First-principles data

1. CaPtIn2 intermetallic [Cmcm, No. 63]: r2SCAN formation energy from the elements -0.82 eV per atom
2. Cs2SiS3 [C2/m, No. 12]: r2SCAN formation energy from the elements -1.36 eV per atom
3. NbZn2Al intermetallic [P4/mmm, No. 123]: RPA@r2SCAN formation energy from the elements -0.30 eV per atom
4. YbNi4Au intermetallic [F-43m, No. 216]: PBEsol formation energy from the elements -0.26 eV per atom
5. ScPt2Sn intermetallic [P4/mmm, No. 123]: LDA formation energy from the elements -0.88 eV per atom
6. ordered Ni5Sn0.5Si0.5 [C2/m, No. 12]: PET-OMat-S (machine-learned potential) formation energy from the elements -0.16 eV per atom
7. La4ZnIn intermetallic [P4/mmm, No. 123]: r2SCAN formation energy from the elements -0.29 eV per atom
8. Ir2AsPO8 [Imm2, No. 44]: rMS-RPBEl formation energy from the elements -0.75 eV per atom
9. PbGe7 [P-4m2]: rMS-RPBEl formation energy from the elements 0.10 eV per atom
10. AgAuZnSiTe4 [I-4, No. 82]: OFR2 formation energy from the elements -0.12 eV per atom
11. D022 TiAl3 [I4/mmm]: rev-vdW-DF2 (remark: doubtful: it includes the strain energy of another functional's geometry) formation energy from the elements -0.41 eV per atom [expt.: formation enthalpy -147.7 kJ/mol (298 K, direct reaction calorimetry)]
12. YGaSi2 [P4/mmm]: r2SCAN formation energy from the elements -0.28 eV per atom
13. lithium gold antimonide LiAuSb2 [C2/m, No. 12]: r2SCAN+rVV10 (remark: doubtful: it includes the strain energy of another functional's geometry) formation energy from the elements -0.24 eV per atom
14. TiAgCo4 intermetallic [F-43m, No. 216]: MACE-MPA-0 (machine-learned potential) formation energy from the elements -0.05 eV per atom
15. ordered Ca0.5Sr0.5Se0.5Te0.5 [R3m, No. 160]: PET-MAD-S 1.6 (machine-learned potential) formation energy from the elements -2.16 eV per atom
16. Ta4Pt [C2/m]: r2SCAN formation energy from the elements -0.22 eV per atom
17. Ta2Ru intermetallic [P4/mmm, No. 123]: WC formation energy from the elements -0.26 eV per atom
18. calcium magnesium sulfide Ca2MgS3 [P-3m1, No. 164]: PBEsol formation energy from the elements -1.96 eV per atom
19. Ti2Al intermetallic [I4/mmm, No. 139]: revTPSS formation energy from the elements -0.28 eV per atom
20. cesium telluride Cs2Te5 [C2/m, No. 12]: PET-OMat-S (machine-learned potential) formation energy from the elements -0.59 eV per atom
21. SbSeCl [R3m, No. 160]: rev-vdW-DF2 formation energy from the elements -0.60 eV per atom
22. titanium niobium silicide Ti2NbSi2 [P4/mbm, No. 127]: PBEsol formation energy from the elements -0.83 eV per atom
23. BaSbAsBi [Cm, No. 8]: PET-OMat-S (machine-learned potential) formation energy from the elements -0.45 eV per atom
24. TaNbPdNi intermetallic [P4mm, No. 99]: PBEsol formation energy from the elements -0.27 eV per atom
25. In2Ge2ScGaS6 [C2, No. 5]: r2SCAN formation energy from the elements -0.71 eV per atom
26. Mo6RuCo [Pm-3]: PET-OMat-S (machine-learned potential) formation energy from the elements 0.05 eV per atom
27. TiPt2Se3Te3 [P3m1]: rVV10 formation energy from the elements -0.44 eV per atom
28. InGeSbTe3 [P3m1, No. 156]: LAK (remark: doubtful: it relaxed to a cell whose proportions differ from the given one's by over 8%) formation energy from the elements -0.09 eV per atom
29. yttrium niobium oxide YNbO4 [I41/amd, No. 141]: LDA formation energy from the elements -3.45 eV per atom
30. LaLuNiCu intermetallic [Amm2, No. 38]: PET-OMat-S (machine-learned potential) formation energy from the elements -0.32 eV per atom
31. ordered Sr2OI0.5Br1.5 [Cm, No. 8]: WC formation energy from the elements -2.65 eV per atom
32. Ba3Lu2O6 [I4/mmm]: r2SCAN+D3(BJ)-ATM formation energy from the elements -3.32 eV per atom